We ran PBE+D3(BJ) on rutile-type calcium bromide and found that its mean clamped-ion dielectric constant is 3.182, its isotropically averaged refractive index n(λ → ∞) is 1.784 and its optical anisotropy Δn (ne − no) is 0.027. We ran r²SCAN on TaVO5 [P21/m] (at 1.5 GPa) and found that its d_max from V to its first coordination shell is 1.989 Å and its relative volume variation is -0.905 %. When 4H-silicon carbide [P6_3mc, #186] ((0001) in-plane biaxial strain of +1.6%) is calculated with RPBE, the theoretical bandgap is 2.19 eV. When unstrained SiC (4H, P63mc) is measured, the band gap is 3.3 eV (approximate). When HfCo3 [R-3m] is calculated with PET-OMat-S (machine-learned potential), the atomic volume is 12.8 A^3/atom. When Sr2RuSnO6 [P4/mmm, #123] is calculated with SevenNet-l3i5 (machine-learned potential), the stiffness matrix element C44 is 63.90 GPa. When a sheet of TiTaS2Te2 (biaxial strain ε∥ = +1%) is calculated with LDA, the work function φ is 4.94 eV. We ran PBE0 on HfZrCl8 [P2, #3] and found that its theoretical bandgap is 5.65 eV. We ran PBEsol on ZnMn2S4 [Fd-3m, #227] and found that its DOS within ~0.4 eV of EF is 0.587 states/eV per atom, its spin polarization ratio near the Fermi energy is -68.66 % and its maximum local spin moment is 2.027 Bohr magnetons. We ran PBE on Ga3O4 [Fd-3m, #227] (uniaxial strain ∥ [001]: +0.8%) and found that its mass per unit volume is 5.669 g/cc, its mean nearest-neighbour distance is 2.049 Å, its shortest Ga nearest-neighbour distance is 2.048 Å, its d_max from Ga to its first coordination shell is 2.062 Å and its average transverse strain is -0.291 %. We ran LAK on PrFe2GaP [I4mm, #107] (remark: doubtful) and found that its DOS within ~0.2 eV of EF is 0.632 states/eV per atom. When Ni2GeSi [Pmm2] (+2% uniaxial strain along [100]) is calculated with r²SCAN, the atomic volume is 12.2 A^3/atom. We ran EAM (force field) on CoPd [P-6m2, #187] (uniaxial strain ∥ [0001]: +1.5%) and found that its lowest zone-center optical phonon frequency (negative if imaginary) is 111.5 cm⁻¹. We ran PBE on YAlN2 [P-4m2, #115] and found that its static dielectric constant ε0 is 12.2. When Ni2TlSe2 [I4/mmm, #139] is calculated with LAK, the theoretical bandgap is 0.00 eV. Measurements on Ni2TlSe2 (I4/mmm) find a band gap of 0 eV (a metal, no gap). We ran r²SCAN on Mo4AlS8 [F-43m, #216] (pressure: 1.5 GPa) and found that its a-axis lattice constant is 9.730 Å, its mass per unit volume is 4.811 g/cc, its mean nearest-neighbour distance is 2.306 Å, its shortest S nearest-neighbour distance is 2.256 Å, its d_max from S to its first coordination shell is 2.337 Å and its relative volume variation is -1.444 %. In experiments on Mo4AlS8 (F-43m) at ambient pressure, a = 9.729 Å (300 K, X-ray powder diffraction). We ran PBEsol on SrCd2PAs [P4mm, #99] and found that its atomic volume is 27.0 A^3/atom. When Pd6GeSi2 [P-6] (+1% uniaxial strain along [0001]) is calculated with SCAN, the theoretical bandgap is 0.00 eV. When B2NAs [Amm2, #38] is calculated with GFN1-xTB (tight binding) (remark: doubtful: it relaxed to a cell whose proportions differ from the given one's by over 8%), the atomic volume is 12.6 A^3/atom. When stannite copper zinc germanium selenide (pressure: 4 GPa) is calculated with PBE0, the theoretical bandgap is 1.68 eV. In the lab, Cu2ZnGeSe4 (phase not stated) at ambient pressure shows a band gap of 1.63 eV (direct). We ran PBEsol on LaIr2Si2 [P4/nmm, #129] (uniaxial strain ∥ [001]: +2%) and found that its a-axis lattice constant is 4.148 Å, its c-axis length is 10.12 Å, its mass per unit volume is 11.06 g/cc, its mean nearest-neighbour distance is 2.585 Å, its shortest La nearest-neighbour distance is 3.162 Å and its d_max from La to its first coordination shell is 3.317 Å. Experimentally, unstrained LaIr2Si2 (P4/nmm) has a = 4.187, c = 9.938 Å (powder XRD). When CdAlTlTe4 [I-4, #82] is calculated with SevenNet-l3i5 (machine-learned potential), the lowest zone-center optical phonon frequency (negative if imaginary) is 42.59 cm⁻¹. We ran PBE on Sc4GaN5 [R-3m, #166] and found that its atomic volume is 11.1 A^3/atom. We ran PET-MAD-S 1.6 (machine-learned potential) on HfZr2V2N5 [R-3m, #166] ((11-20) in-plane biaxial strain of +1.5%) and found that its E(ε) − E(0) is 6.625 meV/atom and its direction-averaged in-plane stress σip (positive for tension) is 6.466 GPa. We ran MACE-MPA-0 (machine-learned potential) on InGaSb2 [Cm, #8] and found that its ΔHf is -0.14 eV atom⁻¹. We ran PBE on CaZrGa2Si2 [Imm2, #44] (keeping the CaZrSn2Si2 lattice) and found that its DOS within ~0.2 eV of EF is 0.437 states/eV per atom. When BaCd2P2 [P-3m1] is calculated with HSE06, the theoretical minimum direct band gap is 1.214 eV. In the lab, it shows a band gap of 1.51 eV (extrapolated with Varshni's formula, for 0 K, by photoluminescence). We ran LDA on SnSiC2 [R3m, #160] (remark: doubtful: it includes the strain energy of another functional's geometry) and found that its ΔHf is 0.42 eV atom⁻¹. We ran PBEsol on BaPbZr2O6 [Amm2, #38] ((001) in-plane biaxial strain of -1.2%) and found that its theoretical minimum direct band gap is 3.336 eV. We ran optB88-vdW on Sr2ZnWO6 (strontium zinc tungstate) [P2_1/c, #14] (uniaxial strain ∥ [010]: +0.75%) (remark: doubtful) and found that its electron band mass is 1.96 m0. We ran r²SCAN on Ni2CuIn3 [Cmmm, #65] and found that its ΔHf is -0.19 eV atom⁻¹. When HfTiS4 [Cmmm, #65] ((001) in-plane biaxial strain of +4.5%) is calculated with HSE06, the theoretical bandgap is 0.76 eV. When GeSiO4 [P2_1/c, #14] ((010) in-plane biaxial strain of +2.4%) is calculated with PBE+D3(BJ), the theoretical minimum direct band gap is 2.235 eV.